Relaxed structures from a DFT study of cubic BN (F-43m) with C on 1.56% of the N sites (1.3×10²¹ cm⁻³); periodic array of neutral dopants, at the undoped r2SCAN lattice

They can include metastable forms, forms that only their symmetry keeps from distorting, and reference structures, such as a clean host or a free molecule. Many lattices were held, and may come from another functional.

A doped cell (64 B, 1 C and 63 N atoms), relaxed in r2SCAN on the undoped crystal's lattice:
128
Lattice="0 7.2194 7.2194 7.2194 0 7.2194 7.2194 7.2194 0" pbc="T T T"
B 3.61 3.609 0
N 0.903 0.914 0.914
N 2.708 2.709 0.903
N 4.51 4.511 0.903
N 6.306 6.316 0.914
B 0.001 1.806 1.806
B 3.609 1.805 1.805
B 1.805 3.609 1.805
B 5.415 3.61 1.805
B 3.61 5.414 1.805
B 5.413 7.218 1.806
N 2.708 0.903 2.709
N 0.904 2.707 2.707
N 4.512 2.707 2.707
N 2.708 4.511 2.706
N 6.316 4.511 2.709
N 4.512 6.316 2.707
N 8.122 6.317 2.707
N 6.317 8.122 2.708
B 3.61 0 3.609
B 1.805 1.805 3.609
B 5.415 1.805 3.61
B 0.001 3.608 3.608
B 3.609 3.61 3.61
B 7.219 3.609 3.609
B 1.805 5.414 3.612
B 5.414 5.414 3.609
B 9.024 5.415 3.609
B 3.611 7.218 3.608
B 7.22 7.219 3.609
B 5.415 9.024 3.61
N 4.51 0.903 4.511
N 2.708 2.706 4.511
N 6.316 2.709 4.511
N 0.903 4.501 4.501
N 4.514 4.511 4.511
N 8.122 4.512 4.512
N 2.719 6.316 4.501
N 6.317 6.317 4.512
N 9.927 6.317 4.512
N 4.513 8.122 4.512
N 8.122 8.122 4.512
N 6.317 9.926 4.512
B 3.61 1.805 5.414
B 1.805 3.612 5.414
B 5.414 3.609 5.414
B 9.024 3.609 5.415
B 3.607 5.414 5.414
B 7.219 5.414 5.414
B 10.83 5.415 5.415
B 5.414 7.219 5.415
B 9.024 7.219 5.414
B 3.611 9.026 5.416
B 7.22 9.025 5.415
B 5.413 10.828 5.416
N 6.306 0.914 6.316
N 4.512 2.707 6.316
N 8.122 2.707 6.317
N 2.719 4.501 6.316
N 6.317 4.512 6.317
N 9.927 4.512 6.317
C 0.902 6.317 6.317
N 4.512 6.317 6.317
N 8.122 6.317 6.317
N 11.732 6.317 6.317
N 2.719 8.133 6.318
N 6.317 8.122 6.317
N 9.927 8.122 6.317
N 4.512 9.927 6.318
N 8.122 9.927 6.317
N 6.306 11.72 6.318
B 5.413 1.806 7.218
B 3.611 3.608 7.218
B 7.22 3.609 7.219
B 5.414 5.415 7.219
B 9.024 5.414 7.219
B 3.607 7.22 7.22
B 7.219 7.219 7.219
B 10.83 7.219 7.219
B 14.436 7.222 7.222
B 1.805 9.022 7.22
B 5.414 9.024 7.22
B 9.024 9.025 7.219
B 7.219 10.831 7.22
B 5.417 12.634 7.22
B 9.027 12.631 7.222
N 6.317 2.708 8.122
N 4.513 4.512 8.122
N 8.122 4.512 8.122
N 2.719 6.318 8.133
N 6.317 6.317 8.122
N 9.927 6.317 8.122
N 4.514 8.123 8.123
N 8.122 8.122 8.122
N 11.731 8.122 8.122
N 6.316 9.925 8.123
N 9.927 9.926 8.122
N 8.121 11.72 8.133
B 5.415 3.61 9.024
B 3.611 5.416 9.026
B 7.22 5.415 9.025
B 1.805 7.22 9.022
B 5.414 7.22 9.024
B 9.024 7.219 9.025
B 7.219 9.024 9.024
B 10.829 9.024 9.024
B 9.023 10.828 9.026
B 7.219 12.634 9.022
N 6.317 4.512 9.926
N 4.512 6.318 9.927
N 8.122 6.317 9.927
N 6.316 8.123 9.925
N 9.927 8.122 9.926
N 8.121 9.927 9.927
N 11.731 9.927 9.927
N 9.927 11.731 9.927
B 5.413 5.416 10.828
B 7.219 7.22 10.831
B 9.023 9.026 10.828
B 10.829 10.829 10.829
N 6.306 6.318 11.72
N 8.121 8.133 11.72
N 9.927 9.927 11.731
N 11.731 11.731 11.731
B 5.417 7.22 12.634
B 9.027 7.222 12.631
B 7.219 9.022 12.634
B 14.436 12.631 12.631

A doped cell (64 B, 1 C and 63 N atoms, net moment 1 μB), relaxed in r2SCAN on the undoped crystal's lattice:
128
Lattice="0 7.2194 7.2194 7.2194 0 7.2194 7.2194 7.2194 0" pbc="T T T"
B 3.611 3.609 0.001
B 7.22 7.219 0.031
N 0.901 0.916 0.919
N 2.709 2.708 0.904
N 4.512 4.511 0.904
N 6.303 6.319 0.919
B 0.003 1.808 1.81
B 3.61 1.805 1.805
B 1.806 3.609 1.806
B 5.414 3.61 1.805
B 3.611 5.413 1.806
B 7.213 5.42 1.809
B 5.411 7.216 1.81
B 9.018 7.226 1.809
N 2.708 0.902 2.708
N 0.902 2.707 2.708
N 4.513 2.707 2.708
N 2.709 4.511 2.707
N 6.317 4.511 2.708
N 4.513 6.317 2.708
N 8.121 6.318 2.709
N 6.316 8.123 2.71
B 3.609 0.001 3.61
B 1.804 1.805 3.609
B 5.415 1.805 3.61
B 0.003 3.604 3.607
B 3.61 3.61 3.609
B 7.219 3.611 3.61
B 1.806 5.413 3.612
B 5.414 5.415 3.609
B 9.022 5.416 3.612
B 3.615 7.216 3.607
B 7.218 7.221 3.611
B 5.416 9.023 3.611
N 4.511 0.903 4.512
N 2.708 2.706 4.512
N 6.316 2.709 4.512
N 0.901 4.495 4.498
N 4.513 4.511 4.512
N 8.122 4.512 4.512
N 2.724 6.319 4.498
N 6.317 6.317 4.512
N 9.927 6.317 4.512
N 4.515 8.123 4.511
N 8.122 8.121 4.512
N 6.316 9.924 4.511
B 3.609 1.804 5.414
B 5.415 3.611 5.414
B 9.025 3.608 5.416
B 3.613 5.42 5.408
B 7.22 5.415 5.415
B 10.83 5.414 5.416
B 1.835 7.219 5.415
B 5.416 7.221 5.413
B 9.024 7.219 5.415
B 3.615 9.027 5.418
B 7.218 9.023 5.413
B 5.411 10.824 5.418
B 9.018 10.825 5.408
B 7.22 12.603 5.415
N 6.306 0.914 6.314
N 4.51 2.71 6.316
N 8.122 2.706 6.318
N 2.704 4.515 6.313
N 6.317 4.512 6.317
N 9.927 4.512 6.317
N 4.513 6.318 6.316
N 8.122 6.317 6.317
N 11.733 6.316 6.318
C 0.857 6.362 6.271
N 2.724 8.136 6.315
N 6.317 8.121 6.317
N 9.927 8.122 6.317
N 4.513 9.926 6.317
N 8.121 9.925 6.316
N 6.303 11.715 6.315
B 7.221 3.608 7.22
B 5.417 5.416 7.218
B 9.025 5.414 7.22
B 3.613 7.226 7.213
B 7.22 7.219 7.219
B 10.83 7.218 7.22
B 1.806 9.022 7.22
B 5.414 9.024 7.219
B 9.022 9.022 7.218
B 12.633 9.025 7.224
B 7.213 10.825 7.213
B 10.836 10.822 7.224
B 5.417 12.633 7.22
B 9.067 12.591 7.263
N 6.316 2.709 8.123
N 4.51 4.513 8.121
N 8.122 4.512 8.122
N 2.704 6.321 8.119
N 6.317 6.317 8.122
N 9.927 6.316 8.122
N 4.513 8.121 8.123
N 8.122 8.122 8.122
N 11.73 8.123 8.123
N 6.317 9.925 8.123
N 9.925 9.929 8.121
N 8.117 11.735 8.119
B 5.417 3.608 9.026
B 7.221 5.414 9.025
B 5.415 7.22 9.023
B 9.025 7.218 9.025
B 7.219 9.023 9.023
B 10.831 9.021 9.026
B 9.029 10.822 9.031
B 10.836 12.629 9.031
N 6.316 4.511 9.925
N 4.51 6.318 9.924
N 8.122 6.316 9.928
N 6.316 8.122 9.925
N 9.928 8.123 9.925
N 8.121 9.929 9.924
N 11.731 9.927 9.926
N 9.925 11.733 9.925
B 7.221 7.218 10.832
B 9.028 9.025 10.828
B 10.831 10.827 10.832
B 12.633 12.63 10.828
N 6.306 6.32 11.72
N 8.119 8.133 11.72
N 9.928 9.928 11.73
N 11.73 11.73 11.73
B 5.418 7.218 12.635
B 7.221 9.021 12.635
